Calculated properties

compound & symmetry & system & experiment & functional & remark & result \\
\hline
Al$_2$N$_4$Sr$_3$ & #52 & temperature: 300 & - & HSE06 hybrid DFT & - & lattice thermal conductivity in its best direction at 300 K by the Boltzmann equation in HSE06 5.87 W/(m K); mean lattice thermal conductivity with one isotope of each element at 300 K by the Boltzmann equation in HSE06 3.77 W/(m K); share of the heat-carrying phonons' scattering that is by four-phonon collisions at 300 K by the Boltzmann equation in HSE06 5.5 %; free path beyond which half of the heat is carried at 300 K by the Boltzmann equation in HSE06 8.3 nm; lattice thermal conductivity along a at 300 K by the Boltzmann equation in HSE06 2.72 W/(m K); lattice thermal conductivity along b at 300 K by the Boltzmann equation in HSE06 5.87 W/(m K) \\
P$_4$Si$_3$ & #121 & temperature: 300 & - & HSE06 hybrid DFT & - & lattice thermal conductivity in its best direction at 300 K by the Boltzmann equation in HSE06 38.20 W/(m K); mean lattice thermal conductivity with one isotope of each element at 300 K by the Boltzmann equation in HSE06 35.43 W/(m K); share of the heat-carrying phonons' scattering that is by four-phonon collisions at 300 K by the Boltzmann equation in HSE06 3.6 %; free path beyond which half of the heat is carried at 300 K by the Boltzmann equation in HSE06 156.2 nm; lattice thermal conductivity along a at 300 K by the Boltzmann equation in HSE06 33.42 W/(m K); lattice thermal conductivity along b at 300 K by the Boltzmann equation in HSE06 33.42 W/(m K) \\
LuO$_4$W & #13 & temperature: 300 & - & HSE06 hybrid DFT & without scattering by spins, k-mesh untested & lattice thermal conductivity in its best direction at 300 K by the Boltzmann equation in HSE06 6.95 W/(m K); mean lattice thermal conductivity with one isotope of each element at 300 K by the Boltzmann equation in HSE06 5.72 W/(m K); lattice thermal conductivity along a at 300 K by the Boltzmann equation in HSE06 6.52 W/(m K); lattice thermal conductivity along b at 300 K by the Boltzmann equation in HSE06 3.69 W/(m K); lattice thermal conductivity along c at 300 K by the Boltzmann equation in HSE06 6.89 W/(m K) \\
HgMg$_2$Se$_3$ & #9 & temperature: 300 & - & HSE06 hybrid DFT & - & lattice thermal conductivity in its best direction at 300 K by the Boltzmann equation in HSE06 2.10 W/(m K); mean lattice thermal conductivity with one isotope of each element at 300 K by the Boltzmann equation in HSE06 1.87 W/(m K); share of the heat-carrying phonons' scattering that is by four-phonon collisions at 300 K by the Boltzmann equation in HSE06 22.9 %; free path beyond which half of the heat is carried at 300 K by the Boltzmann equation in HSE06 85.2 nm; lattice thermal conductivity along a at 300 K by the Boltzmann equation in HSE06 1.96 W/(m K); lattice thermal conductivity along b at 300 K by the Boltzmann equation in HSE06 1.58 W/(m K) \\
Li2CdSnS4 & I-4 & - & - & HSE06 hybrid DFT & - & lattice thermal conductivity in its best direction at 300 K by the Boltzmann equation in HSE06 6.79 W/(m K); rise in the lattice thermal conductivity in HSE06 at 300 K with one isotope of each element 3.07 % \\
MgTeO4 & Pbcn & temperature: 300 & - & HSE06 hybrid DFT & - & lattice thermal conductivity in its best direction at 300 K by the Boltzmann equation in HSE06 9.09 W/(m K); mean lattice thermal conductivity with one isotope of each element at 300 K by the Boltzmann equation in HSE06 7.00 W/(m K); share of the heat-carrying phonons' scattering that is by four-phonon collisions at 300 K by the Boltzmann equation in HSE06 3.1 %; free path beyond which half of the heat is carried at 300 K by the Boltzmann equation in HSE06 40.1 nm; lattice thermal conductivity along a at 300 K by the Boltzmann equation in HSE06 6.03 W/(m K); lattice thermal conductivity along b at 300 K by the Boltzmann equation in HSE06 5.52 W/(m K) \\
ErTaO4 & C2/c & - & - & HSE06 hybrid DFT & - & lattice thermal conductivity in its best direction at 300 K by the Boltzmann equation in HSE06 6.89 W/(m K) \\
sphalerite (SZn) & - & - & - & HSE06 hybrid DFT & - & lattice thermal conductivity in its best direction at 300 K by the Boltzmann equation in HSE06 35.46 W/(m K); rise in the lattice thermal conductivity in HSE06 at 300 K with one isotope of each element 11.55 % \\
κ-Al$_2$O$_3$ & - & - & - & HSE06 hybrid DFT & - & lattice thermal conductivity in its best direction at 300 K by the Boltzmann equation in HSE06 10.20 W/(m K) \\
AgZnGaTe3 & Cm & - & - & HSE06 hybrid DFT & - & lattice thermal conductivity in its best direction at 300 K by the Boltzmann equation in HSE06 3.65 W/(m K) \\
CuScSe$_2$ & #160 & - & - & HSE06 hybrid DFT & - & lattice thermal conductivity in its best direction at 300 K by the Boltzmann equation in HSE06 2.65 W/(m K) \\
half-Heusler LuNiSb & F-43m & temperature: 300 & thermal conductivity = 5.9 W/(m K) (polycrystal, 300 K, less the electrons' part, laser flash) & HSE06 hybrid DFT & - & lattice thermal conductivity in its best direction at 300 K by the Boltzmann equation in HSE06 10.84 W/(m K); mean lattice thermal conductivity with one isotope of each element at 300 K by the Boltzmann equation in HSE06 11.06 W/(m K); share of the heat-carrying phonons' scattering that is by four-phonon collisions at 300 K by the Boltzmann equation in HSE06 5.7 %; free path beyond which half of the heat is carried at 300 K by the Boltzmann equation in HSE06 48.8 nm; lattice thermal conductivity along a at 300 K by the Boltzmann equation in HSE06 10.84 W/(m K); lattice thermal conductivity along b at 300 K by the Boltzmann equation in HSE06 10.84 W/(m K) \\
HgK$_2$SnTe$_4$ & #121 & - & - & HSE06 hybrid DFT & - & lattice thermal conductivity in its best direction at 300 K by the Boltzmann equation in HSE06 1.07 W/(m K) \\
HfLi$_2$O$_6$W & #146 & - & - & HSE06 hybrid DFT & - & lattice thermal conductivity in its best direction at 300 K by the Boltzmann equation in HSE06 4.97 W/(m K) \\
Ba$_2$N$_2$Zn & #139 & temperature: 300 & - & HSE06 hybrid DFT & - & lattice thermal conductivity in its best direction at 300 K by the Boltzmann equation in HSE06 2.65 W/(m K); mean lattice thermal conductivity with one isotope of each element at 300 K by the Boltzmann equation in HSE06 2.43 W/(m K); share of the heat-carrying phonons' scattering that is by four-phonon collisions at 300 K by the Boltzmann equation in HSE06 19.6 %; free path beyond which half of the heat is carried at 300 K by the Boltzmann equation in HSE06 5.6 nm; lattice thermal conductivity along a at 300 K by the Boltzmann equation in HSE06 2.29 W/(m K); lattice thermal conductivity along b at 300 K by the Boltzmann equation in HSE06 2.29 W/(m K) \\
S$_4$SiZn$_2$ & #121 & - & - & HSE06 hybrid DFT & - & lattice thermal conductivity in its best direction at 300 K by the Boltzmann equation in HSE06 16.43 W/(m K) \\
CuGd$_3$O$_6$ & #2 & temperature: 300 & - & HSE06 hybrid DFT & without scattering by spins & lattice thermal conductivity in its best direction at 300 K by the Boltzmann equation in HSE06 3.84 W/(m K); mean lattice thermal conductivity with one isotope of each element at 300 K by the Boltzmann equation in HSE06 3.54 W/(m K); lattice thermal conductivity along a at 300 K by the Boltzmann equation in HSE06 3.77 W/(m K); lattice thermal conductivity along b at 300 K by the Boltzmann equation in HSE06 3.80 W/(m K); lattice thermal conductivity along c at 300 K by the Boltzmann equation in HSE06 2.98 W/(m K) \\
Ca4SiN4 & P21/c & - & - & HSE06 hybrid DFT & - & lattice thermal conductivity in its best direction at 300 K by the Boltzmann equation in HSE06 4.21 W/(m K) \\
Cd2ZnTe2Se & Cmc21 & - & - & HSE06 hybrid DFT & - & lattice thermal conductivity in its best direction at 300 K by the Boltzmann equation in HSE06 4.51 W/(m K) \\
AsBePSn & #9 & - & - & HSE06 hybrid DFT & - & lattice thermal conductivity in its best direction at 300 K by the Boltzmann equation in HSE06 32.32 W/(m K) \\
InTa3O9 & P21/m & temperature: 300 & - & HSE06 hybrid DFT & - & lattice thermal conductivity in its best direction at 300 K by the Boltzmann equation in HSE06 3.53 W/(m K); mean lattice thermal conductivity with one isotope of each element at 300 K by the Boltzmann equation in HSE06 2.54 W/(m K); share of the heat-carrying phonons' scattering that is by four-phonon collisions at 300 K by the Boltzmann equation in HSE06 13.1 %; free path beyond which half of the heat is carried at 300 K by the Boltzmann equation in HSE06 4.2 nm; lattice thermal conductivity along a at 300 K by the Boltzmann equation in HSE06 2.21 W/(m K); lattice thermal conductivity along b at 300 K by the Boltzmann equation in HSE06 3.53 W/(m K) \\
K4BeP2 & R-3m & temperature: 300 & - & HSE06+D3 & - & lattice thermal conductivity in its best direction at 300 K by the Boltzmann equation in HSE06 2.18 W/(m K); mean lattice thermal conductivity with one isotope of each element at 300 K by the Boltzmann equation in HSE06 2.08 W/(m K); share of the heat-carrying phonons' scattering that is by four-phonon collisions at 300 K by the Boltzmann equation in HSE06 10.8 %; free path beyond which half of the heat is carried at 300 K by the Boltzmann equation in HSE06 16.4 nm; lattice thermal conductivity along a at 300 K by the Boltzmann equation in HSE06 2.18 W/(m K); lattice thermal conductivity along b at 300 K by the Boltzmann equation in HSE06 2.18 W/(m K) \\
Cl$_3$CuMn & #148 & temperature: 300 & - & HSE06+D3 & without scattering by spins & lattice thermal conductivity in its best direction at 300 K by the Boltzmann equation in HSE06 2.27 W/(m K); mean lattice thermal conductivity with one isotope of each element at 300 K by the Boltzmann equation in HSE06 1.83 W/(m K); lattice thermal conductivity along a at 300 K by the Boltzmann equation in HSE06 2.27 W/(m K); lattice thermal conductivity along b at 300 K by the Boltzmann equation in HSE06 2.27 W/(m K); lattice thermal conductivity along c at 300 K by the Boltzmann equation in HSE06 0.93 W/(m K) \\
BeN$_4$Si$_2$Zn & #82 & temperature: 300, grain: 1 & - & HSE06 hybrid DFT & - & lattice thermal conductivity in its best direction at 300 K by the Boltzmann equation in HSE06 62.19 W/(m K); mean lattice thermal conductivity with one isotope of each element at 300 K by the Boltzmann equation in HSE06 59.17 W/(m K); share of the heat-carrying phonons' scattering that is by four-phonon collisions at 300 K by the Boltzmann equation in HSE06 2.0 %; free path beyond which half of the heat is carried at 300 K by the Boltzmann equation in HSE06 225.6 nm; lattice thermal conductivity along a at 300 K by the Boltzmann equation in HSE06 49.44 W/(m K); lattice thermal conductivity along b at 300 K by the Boltzmann equation in HSE06 49.44 W/(m K) \\